Simulation summary

## tetragonal GePt3Sc (No. 99), keeping the YPt3Ge lattice
DFT (PBEsol) results
remark: doubtful
shear modulus (Hill average): 35.46 GPa
Poisson's ratio (Hill average): 0.373
longitudinal speed of sound in a polycrystal: 3.702 km/s
transverse speed of sound in a polycrystal: 1.668 km/s
elastic Debye temperature: 212.5 K

## hexagonal AlFe6GaSi4 (No. 191)
HSE06 hybrid DFT results
remark: doubtful
shear modulus (Hill average): 85.21 GPa
Young's modulus (Hill average): 209.4 GPa
elastic constant C11: 292.0 GPa
elastic constant C12: 70.79 GPa
elastic constant C13: 31.41 GPa
elastic constant C33: 306.0 GPa

## orthorhombic GeNb2Ru2Si (No. 26)
PET-OMat-S (machine-learned potential) results
shear modulus (Hill average): 76.97 GPa
Young's modulus (Hill average): 205.9 GPa
Poisson's ratio (Hill average): 0.338
longitudinal speed of sound in a polycrystal: 5.980 km/s
transverse speed of sound in a polycrystal: 2.961 km/s
elastic Debye temperature: 397.7 K

## tetragonal BeMgO2 (No. 122)
MACE-MPA-0 (machine-learned potential) results
shear modulus (Hill average): 74.93 GPa
Young's modulus (Hill average): 192.3 GPa
elastic constant C11: 225.2 GPa
elastic constant C12: 111.7 GPa
elastic constant C13: 124.1 GPa
elastic constant C33: 171.5 GPa

## trigonal Ag4AuCoSn6 (No. 164)
MACE-MPA-0 (machine-learned potential) results
shear modulus (Hill average): 14.45 GPa
Young's modulus (Hill average): 40.13 GPa
elastic constant C11: 75.20 GPa
elastic constant C12: 60.29 GPa
elastic constant C13: 44.07 GPa
elastic constant C33: 91.95 GPa

## rhombohedral B2NiO6Si (No. 148)
CHGNet 0.3.0 (machine-learned potential) results
shear modulus (Hill average): 77.98 GPa
Young's modulus (Hill average): 198.8 GPa
elastic constant C11: 371.6 GPa
elastic constant C12: 122.6 GPa
elastic constant C13: 59.82 GPa
elastic constant C33: 190.5 GPa

## monoclinic AlCsSe2 (No. 15)
SevenNet-l3i5+D3(BJ) (machine-learned potential) results
shear modulus (Hill average): 6.44 GPa
Young's modulus (Hill average): 16.56 GPa
Poisson's ratio (Hill average): 0.286
longitudinal speed of sound in a polycrystal: 2.353 km/s
transverse speed of sound in a polycrystal: 1.288 km/s
elastic Debye temperature: 132.0 K

## A15 Nb3Sn
PET-OMat-S (machine-learned potential) results
remark: doubtful: the cell is unstable against strain in DFT
shear modulus (Hill average): 28.60 GPa
Young's modulus (Hill average): 80.63 GPa
elastic constant C11: 202.3 GPa
elastic constant C12: 121.8 GPa
elastic constant C44: 22.70 GPa
Poisson's ratio (Hill average): 0.410
measured: Young's modulus = 130 GPa (A15, polycrystal, 300 K, reacted layer, about 1-2 at.% Cu, slightly Sn-poor, vibrating reed), C11 = 253.8 GPa (A15, single crystal), C12 = 112.4 GPa (single crystal, 300 K, ultrasonic velocity), C44 = 40.8 GPa (300 K)